According to r2SCAN, trigonal titanium cobalt silicide TiCo$_{2}$Si$_{6}$ [P-3m1, #164] ((11-20) in-plane biaxial strain of -3%) has a mean atomic volume of 13.4 Å3/atom.

At the HSE06 level, orthorhombic intermetallic HgAg$_{4}$ [Immm, #71] shows a mean atomic volume of 18.5 Å3/atom.

At the SevenNet-0 (machine-learned potential) level, orthorhombic barium scandium aluminum oxide BaScAlO$_{4}$ [Imma, #74] shows a mean atomic volume of 14.0 Å3/atom.

At the LDA level, cubic intermetallic CrAl [Fd-3m, #227] shows a mean atomic volume of 12.1 Å3/atom.

At the r2SCAN level, monoclinic Ge$_{4}$SSe$_{2}$Te [P2/m, #10] (at p = 4.5 GPa) shows a mean atomic volume of 21.2 Å3/atom.

Experimentally, C10H6N4O4 (Fmmm) at ambient pressure has a volume of 9.86 Å³/atom (293 K, diffraction). At the r2SCAN+D3(BJ)-ATM level, orthorhombic C$_{10}$H$_{6}$N$_{4}$O$_{4}$ [Fmmm, #69] (at p = 1 GPa) shows a mean atomic volume of 9.0 Å3/atom.

At the rVV10 level, orthorhombic molybdenum rhenium tin sulfide Mo$_{2}$ReSnS$_{8}$ [Pmm2, #25] (Pmm2-type order, 57% pairs of dissimilar atoms) shows a mean atomic volume of 19.9 Å3/atom.

According to MACE-MPA-0 (machine-learned potential), tetragonal cobalt magnesium germanide CoMgGe [P4/nmm, #129] has a mean atomic volume of 15.7 Å3/atom.

At the r2SCAN level, Al8P7As [Fmm2] shows a mean atomic volume of 20.8 Å3/atom.

When C6H15Cl3CuN2O (Pna21) at ambient pressure is measured, the volume is 9.76 Å³/atom (93 K, diffraction). According to r2SCAN+D3(BJ), orthorhombic C$_{6}$H$_{15}$Cl$_{3}$CuN$_{2}$O [Pna2$_{1}$, #33] (at p = 1 GPa) has a mean atomic volume of 9.0 Å3/atom.

Experimentally, SnSe (Fm-3m) has a volume of 27.27 Å³/atom (diffraction). At the r2SCAN+rVV10 level, beta-tin selenide [Cmcm, #63] shows a mean atomic volume of 26.5 Å3/atom.

At the PET-OMAD-S (machine-learned potential) level, rhombohedral scandium bismuth sulfide ScBiS$_{3}$ [R3c, #161] ((0001) in-plane biaxial strain of +2%) shows a mean atomic volume of 23.8 Å3/atom.